rhombohedral Mg3Pb4S7 in R-3m / GGA-PBEsol / mean atomic volume 22.0 Å3/atom
tetragonal WRuCu in I4mm / r²SCAN / mean atomic volume 13.8 Å3/atom
tetragonal VFe in P4/mmm / GGA-PBEsol / mean atomic volume 11.6 Å3/atom [measured: VFe (Pm-3m): volume 12.32 Å³/atom (diffraction)]
powellite (CaMoO4) / vdW-DF-cx / mean atomic volume 12.9 Å3/atom [measured: volume 12.98 Å³/atom (diffraction)]
monoclinic Y5O7 in C2/m, ε_[010] = +1.5%, uniaxial / GGA-PBEsol / mean atomic volume 13.5 Å3/atom
A15 V3Pt in Pm-3n, -1% biaxial strain in the (001) plane / GGA-PBEsol / mean atomic volume 13.3 Å3/atom [measured: unstrained V3Pt (Pm-3n): volume 13.89 Å³/atom (diffraction)]
triclinic C18H10Cl2 in P-1, 4 GPa / rVV10 / mean atomic volume 8.8 Å3/atom [measured: C18H10Cl2 (P-1) at ambient pressure: volume 10.80 Å³/atom (293 K, diffraction)]
WTi2S2Se4 in P3m1, -3% biaxial strain in the (0001) plane / PET-OMat-S+D3(BJ) (machine-learned potential) / mean atomic volume 19.4 Å3/atom
tetragonal Si5C3 in P-4m2 / r²SCAN / mean atomic volume 13.3 Å3/atom
tetragonal NaCa2GaO4 in I-42m / r²SCAN / mean atomic volume 14.7 Å3/atom
trigonal ordered MgS0.125Se0.875 in P3m1 / HSE / mean atomic volume 25.8 Å3/atom
NaNbWO6 in P-421m, -1% biaxial strain in the (001) plane / r²SCAN / mean atomic volume 12.3 Å3/atom
trigonal Pt3SSe2Te3 in P3m1 / DFT-LDA / mean atomic volume 21.4 Å3/atom
rhombohedral ordered AlP0.2As0.8 in R-3m / GGA-PBEsol / mean atomic volume 17.7 Å3/atom
Hf4TiSe8Te2 in P3m1 / rev-vdW-DF2 / mean atomic volume 25.1 Å3/atom
tetragonal CoRh4Ni2Cu in P4mm / PET-OMat-S (machine-learned potential) / mean atomic volume 12.7 Å3/atom
Co3Al2Se6 in R3, spins parallel / GGA-PBEsol / mean atomic volume 20.9 Å3/atom
CdSe in P3121 / Stillinger-Weber (force field) (remark: doubtful) / mean atomic volume 26.7 Å3/atom [measured: CdSe (P63mc): volume 28.05 Å³/atom (diffraction)]
orthorhombic SiI3F in Pnma, 4.5 GPa / rVV10 / mean atomic volume 29.2 Å3/atom
monoclinic AuSn2Sb3 in Cm / GGA-PBEsol / mean atomic volume 33.3 Å3/atom
rhombohedral Hf5Ga2C3 in R-3m / MACE-MPA-0 (machine-learned potential) / mean atomic volume 15.6 Å3/atom
SbF3 in P63, at 4 GPa / HSE06+D3 / mean atomic volume 14.6 Å3/atom [measured: SbF3 (Ama2) at ambient pressure: volume 16.76 Å³/atom (diffraction)]
orthorhombic Mg3HfTi2Ag6 in Cmmm / GGA-PBEsol / mean atomic volume 17.5 Å3/atom
tetragonal Hg2BeTe3 in I4/mmm / HSEsol / mean atomic volume 24.6 Å3/atom
trigonal Cd3SSe2 in P3m1 / PET-OMAD-S (machine-learned potential) / mean atomic volume 27.0 Å3/atom
trigonal InAl3N3Sb in P3m1 / r2SCAN+rVV10 / mean atomic volume 14.9 Å3/atom
rhombohedral H4MnAs3NS6 in R3, biaxially strained by +0.75% in the (0001) plane / r²SCAN / mean atomic volume 18.5 Å3/atom [measured: unstrained H4MnAs3NS6 (R3): volume 17.63 Å³/atom (93 K, diffraction)]
L12 FePd3, 5 GPa / HSEsol / mean atomic volume 13.7 Å3/atom
epsilon1-Cu3Ge in Pmmn / PET-MAD-S 1.6 (machine-learned potential) / mean atomic volume 12.3 Å3/atom
monoclinic In5BP6 in C2/m / TM / mean atomic volume 19.1 Å3/atom
monoclinic CuPtCo2O4 in P2/m / GGA-PBEsol / mean atomic volume 9.9 Å3/atom
trigonal ordered GaTe0.5Se0.5 in P-3m1, 2 GPa / r2SCAN+D3(BJ) / mean atomic volume 25.8 Å3/atom